DFT (PBEsol) gives NiAs-type IrSn (P63/mmc) (-0.8% biaxial strain in the (0001) plane) an electronic density of states near the Fermi level (within about 0.2 eV) of 0.377 states/eV per atom, an average vF of 8.243 10⁵ m/s, an intraband plasma frequency ωp (isotropic average) of 6.426 eV, an in-plane Drude plasma frequency of 6.952 eV, a Drude plasma energy ħω_p along the c axis of 5.215 eV and a directionally averaged resistivity–mean free path product of 10.85 10⁻¹⁶ Ω m².

DFT (LDA) gives WC-type NbN (P-6m2) an electronic density of states near the Fermi level (within about 0.2 eV) of 0.129 states/eV per atom, a modulus of rigidity (Hill average) of 236.0 GPa, a modulus of elasticity (Hill average) of 579.3 GPa, a C11 of 626.6 GPa, a C12 of 232.7 GPa and a C13 of 159.0 GPa. When NbN (hexagonal epsilon, P63/mmc) is measured, the shear modulus is 201 GPa (ceramic, 300 K, ultrasonic measurements). When NbN (ε, hexagonal, P63/mmc) is measured, the Young's modulus is 483.4 GPa.

DFT (PBEsol) predicts that NaCl-type calcium sulphide has a theoretical density of 2.683 g/cm^3, a mean nearest-neighbour (NN) spacing of 2.816 angstrom, a cell parameter a of 5.632 angstrom and an avg. NN distance at the Ca site (6 neighbors) of 2.816 angstrom. Experiment gives CaS (Fm-3m) a density of 2.59 g/cm³ (oldhamite, calculated from X-ray cell) and a = 5.695 Å (powder, 298 K).

AM05 gives elemental silver (+1.5% shear strain between [110] and [001]) an average vF of 14.45 10⁵ m/s, an intraband plasma frequency ωp (isotropic average) of 9.296 eV, a directionally averaged resistivity–mean free path product of 8.407 10⁻¹⁶ Ω m² and a τ_shear of 0.678 GPa. In experiments on unstrained Ag (Fm-3m), the plasma energy is 9.02 eV (Drude fit to optical data).

DFT (PBEsol) gives rhombohedral aluminium carbide (R3̄m, rhombohedral) (at 10 GPa) a bulk modulus of 203 GPa. In the lab, Al4C3 (R-3m) at ambient pressure shows a bulk modulus of 233 GPa.

DFT (PBEsol) predicts that Ta (Im-3m) has a V/N of 17.6 Å³ per atom. Measurements on Ta (Im-3m) find a volume of 18.06 Å³/atom (diffraction).

DFT (PBEsol) gives wurtzite boron phosphide (+2% biaxial strain in the (0001) plane) a calculated lowest direct bandgap of 2.561 eV. As measured, BP (F-43m) has a smallest direct gap of 4.25 eV (film, photo- and electroreflectance).

DFT (PBEsol) gives osmium disulfide (P4₂/mnm, tetragonal) a wavenumber of the lowest-lying optical phonon at the Brillouin zone centre (negative if imaginary) of 44.37 cm-1.

DFT (PBEsol) gives disilicon dinitride oxide (Cmc2₁, orthorhombic) a bulk modulus of 126 GPa.

DFT (PBEsol) predicts that PtTe (P4₂/mmc, tetragonal) has a θD from the mean sound velocity of 140.3 K.

DFT (PBEsol) predicts that rocksalt rubidium bromide (Fm3̄m, cubic) has a calculated lowest direct bandgap of 4.218 eV. In experiments on RbBr (Fm-3m), the band gap is 7.2 eV.

PET-OMat-S (machine-learned potential) predicts that ScInN2 (P3m1) has an E_f of -0.83 eV/atom.